DFT results

We ran r2SCAN+rVV10 on C₁₄H₁₀F₂O₄S₂ [P-1] and found that its volume is 10.3 Å³/atom. As measured, C14H10F2O4S2 (P-1) has a volume of 11.00 Å³/atom (100 K, diffraction).
When Ti4CuZn3 [P4/mmm] is calculated with r²SCAN, the plasma frequency is 4.50 eV, the rms Fermi velocity is 4.65 ×10⁵ m/s, the resistivity times mean free path is 11.8 ×10⁻¹⁶ Ω m², the lowest plasma frequency is 3.65 eV, the highest plasma frequency is 4.88 eV and the resistivity times mean free path along best axis is 9.62 ×10⁻¹⁶ Ω m².
We ran r²SCAN on Hf2ZrC2 [R-3m] and found that its quadrupole coupling size (Zr) is 1.54 MHz, its highest NQR line (Zr) is 0.463 MHz, its field gradient Vzz (C) is 0.42 ×10²¹ V/m² and its field gradient's asymmetry (C) is 0.00.
When Ga₂Ba₃As₄ [C2/c] is calculated with r2SCAN+rVV10, the bulk modulus is 43 GPa.